Q: What does HSE06@PBE give for a sheet of ordered W₀.₅Mo₀.₅Se₂ [C2/m] (1 ML)?
A: The electron affinity is 3.3 eV.

Task: estimate the HSE06@PBE result for a sheet of Li₄OI₂ [I4/mmm] (1 ML).
Answer: electron affinity 1.2 eV

Q: What does DFT-LDA give for the (100) rutile TiO₂ surface (4.6 Å thick)?
A: The electron affinity is 5.2 eV.
In experiments on TiO2 (rutile, P42/mnm), the electron affinity is 3.9 eV (approximate).

Q: What does PBE0@PBE give for a (10-10) film of InN (approximately 12 Å thick, with Ga on the outermost In sites)?
A: The electron affinity is 5.0 eV.

Task: estimate the PBE+D3(BJ) result for a sheet of MoTe₄Br [P1̄] (1 ML).
Answer: electron affinity 4.1 eV

Q: What does PBEsol+D3(BJ) give for the (110) AlSb surface [F4̄3m] (17.6 Å thick)?
A: The electron affinity is 4.2 eV.
In experiments on it, the electron affinity is 3.65 eV (single crystal, (110) face, photoelectric threshold minus gap).

Task: estimate the DFT (PBEsol) result for the (001) Na₂Be₂O₃ surface [P2₁/c] (4.9 Å thick).
Answer: electron affinity 1.7 eV

Q: What does MS2 give for the (112̄0) CaGa₂As₂ surface [R3̄m] (4.0 Å thick)?
A: The electron affinity is 3.0 eV.

Task: estimate the HSE06@PBE result for a (110) film of HgS (approximately 12 Å thick, with Se on the outermost S sites).
Answer: electron affinity 4.8 eV

Task: estimate the PBE+D4 result for the (001) surface of MgO [Fm-3m] (17.0 Å film).
Answer: electron affinity 1.4 eV
Measurements on MgO (Fm-3m) find an electron affinity of 0.85 eV.

Task: estimate the DFT-LDA result for the (100) ordered Ge₀.₈Si₀.₂ surface [C2/m] (5.7 Å layer with hydrogen surface passivation).
Answer: electron affinity 3.5 eV

Q: What does DFT (PBEsol) give for the (110) HfMoN₂O₂ surface [C2/m] (11.2 Å thick)?
A: The electron affinity is 4.5 eV.

Task: estimate the DFT (PBEsol) result for a sheet of SnSb₂Te₄ [R3̄m] (2L).
Answer: electron affinity 4.4 eV

Q: What does DFT (PBEsol) give for a sheet of ScSb₃Te₆?
A: The electron affinity is 4.3 eV.

Task: estimate the HSE06@PBE result for the (110) cubic ZnSe surface (8.0 Å thick).
Answer: electron affinity 3.5 eV
Measurements on the (110) surface of ZnSe (F-43m) find an electron affinity of 4.12 eV ((110) face, photoemission ionisation energy minus band gap).

Task: estimate the DFT (PBE) result for a sheet of ordered Pb₃Sn₀.₅Ge₀.₅I₈.
Answer: electron affinity 3.9 eV